Formula	Symmetry	System	lab value	Functional	Remark	Result
LaYAg2	Fm-3m	-	-	PBEsol	-	enthalpy of formation -0.27 eV atom⁻¹
TaSe₂	-	2D sheet, two layers, turned 180°, Se over Se	-	LDA	-	DOS near E_F (about ±0.2 eV) 0.575 states/eV per atom
tetragonal PdPtAuZn	No. 123	2 + 2 superlattice	-	PBEsol	-	enthalpy of formation -0.29 eV atom⁻¹
orthorhombic Ta₃FeNi	No. 65	1 + 1 superlattice	-	LDA	doubtful: it includes the strain energy of another functional's geometry	enthalpy of formation -0.06 eV atom⁻¹
cubic CaGeO₃ perovskite	No. 221	-	CaGeO3 (P-1): formation enthalpy -1280 kJ/mol (298 K, thermochemical tables)	SCAN	-	enthalpy of formation -2.48 eV atom⁻¹
orthorhombic CoRuCuAl₂	No. 31	2 + 2 superlattice	-	HSE06	-	total magnetic moment per atom 0.27 μB per atom
tetragonal Sc₂HfZrN₄	No. 123	1 + 1 superlattice	-	PET-OMAD-S (machine-learned potential)	-	elastic stiffness constant C44 151.8 GPa; ν (Hill average) 0.197; polycrystalline longitudinal elastic wave velocity v_l 7.720 km/s; shear sound speed (polycrystalline) 4.743 km/s; Debye temperature from elastic wave velocities 694.3 K
CdHgSe2	P-4m2	3 + 3 superlattice	-	CHGNet 0.3.0 (machine-learned potential)	-	atomic volume 30.4 A^3/atom
Sr4RhAu	P4/mmm	1 + 1 superlattice	-	r²SCAN	-	density ρ 5.231 g/cm³; nearest-neighbor distance averaged over all atoms 3.190 Å; cell parameter a 5.249 Å; unit-cell parameter c 7.494 Å; mean Rh–neighbor distance (8 nearest neighbors) 3.173 Å; mean Au–neighbor distance (8 nearest neighbors) 3.277 Å
orthorhombic FeNi₅	No. 65	-	-	PET-OMat-S (machine-learned potential)	-	isotropic shear modulus μ (Hill approximation) 97.44 GPa; aggregate Young's modulus Y (VRH) 248.6 GPa; ν (Hill average) 0.276; polycrystalline longitudinal elastic wave velocity v_l 5.959 km/s; shear sound speed (polycrystalline) 3.316 km/s; Debye temperature from elastic wave velocities 495.7 K
CoIn2	P4/mmm	-	-	vdW-DF3-opt2	-	DOS near E_F (about ±0.4 eV) 0.681 states/eV per atom
fergusonite LuTaO₄	No. 15	-	-	HSE06	-	mean Ta–neighbor distance (4 nearest neighbors) 1.900 Å